First-principles data

Q: What does SevenNet-l3i5 (machine-learned potential) give for Co6Mg3AlSi2 (space group Immm)?
A: The atomic volume is 11.9 Å³ per atom.

Q: What does EAM (force field) give for trinickel aluminide (space group Pmmn)?
A: The atomic volume is 11.0 Å³ per atom.

Task: estimate the r²SCAN result for La5Ag4Zn (space group P4/mmm).
Answer: atomic volume 27.5 Å³ per atom

Task: estimate the r²SCAN result for La3RhSe2 (space group I4/mmm).
Answer: atomic volume 28.2 Å³ per atom

Task: estimate the TM result for Sc6TeSe (space group Amm2).
Answer: atomic volume 22.1 Å³ per atom

Q: What does HSE06 give for Pt4Ag (space group I4/m)?
A: The atomic volume is 15.6 Å³ per atom.

Q: What does PET-MAD-S 1.6 (machine-learned potential) give for PdAu3Cu2Sn8 (space group Pm)?
A: The atomic volume is 22.2 Å³ per atom.

Task: estimate the PET-OMat-S (machine-learned potential) result for La2CoPtO6 (space group P21/c).
Answer: atomic volume 12.9 Å³ per atom

Q: What does MACE-MPA-0+D3(BJ) (machine-learned potential) give for silver tellurite (space group P21/c)?
A: The atomic volume is 15.0 Å³ per atom.
When it is measured, the volume is 15.13 Å³/atom (diffraction).

Task: estimate the HSE03 result for MnFeAu4Pd3 (space group Cm).
Answer: atomic volume 16.2 Å³ per atom

Task: estimate the rVV10 result for Zr2TaSe5Te (space group Cm).
Answer: atomic volume 25.9 Å³ per atom

Q: What does PET-OMAD-S (machine-learned potential) give for MgAg3In3 (space group R-3)?
A: The atomic volume is 21.7 Å³ per atom.

Q: What does rev-vdW-DF2 give for Mg4Ac4Ge4I3Br (space group Pm)?
A: The atomic volume is 32.9 Å³ per atom.

Task: estimate the SevenNet-l3i5 (machine-learned potential) result for La4Se3SO4 (space group Cm).
Answer: atomic volume 20.7 Å³ per atom

Q: What does r²SCAN give for Sc6RuTe2 (space group P-62m)?
A: The atomic volume is 22.2 Å³ per atom.

Task: estimate the r²SCAN result for Nb16ZrV (space group C2/m).
Answer: atomic volume 18.0 Å³ per atom